DFT results

magnesium metagermanate (MgGeO<sub>3</sub>) (P4mm, No. 99) (at 0.5 GPa) was studied in DFT-LDA, where its atomic volume equals 11.0 Å³/atom. In the lab, MgGeO3 (C2/c) at ambient pressure shows a volume of 10.88 Å³/atom (293 K, diffraction). Within DFT-LDA, Ni<sub>4</sub>CoSi<sub>10</sub> (R-3m, No. 166) (-0.75% uniaxial strain along [0001]) is found to have an atomic volume of 12.6 Å³/atom. MoReO<sub>6</sub> (Cmmm, No. 65) was studied in GGA-PBE, where its atomic volume equals 15.0 Å³/atom. Within MACE-MPA-0 (machine-learned potential), GaInCu<sub>2</sub>O<sub>4</sub> (P-3m1, No. 164) (+2% uniaxial strain along [0001]) is found to have an atomic volume of 13.0 Å³/atom. Within r²SCAN, Sr<sub>2</sub>CsAsCl<sub>2</sub> (P-6m2, No. 187) is found to have an atomic volume of 34.5 Å³/atom. K<sub>3</sub>Br<sub>2</sub>I (I4/mmm, No. 139) was studied in GGA-PBEsol, where its atomic volume equals 38.1 Å³/atom. MgRu (P4/mmm, No. 123) was studied in r²SCAN, where its atomic volume equals 15.2 Å³/atom. AlCuAgPt (Pmmm, No. 47) (+0.8% uniaxial strain along [010]) was studied in EAM (force field) (remark: doubtful: it relaxed to a cell whose proportions differ from the given one's by over 8%), where its atomic volume equals 14.6 Å³/atom.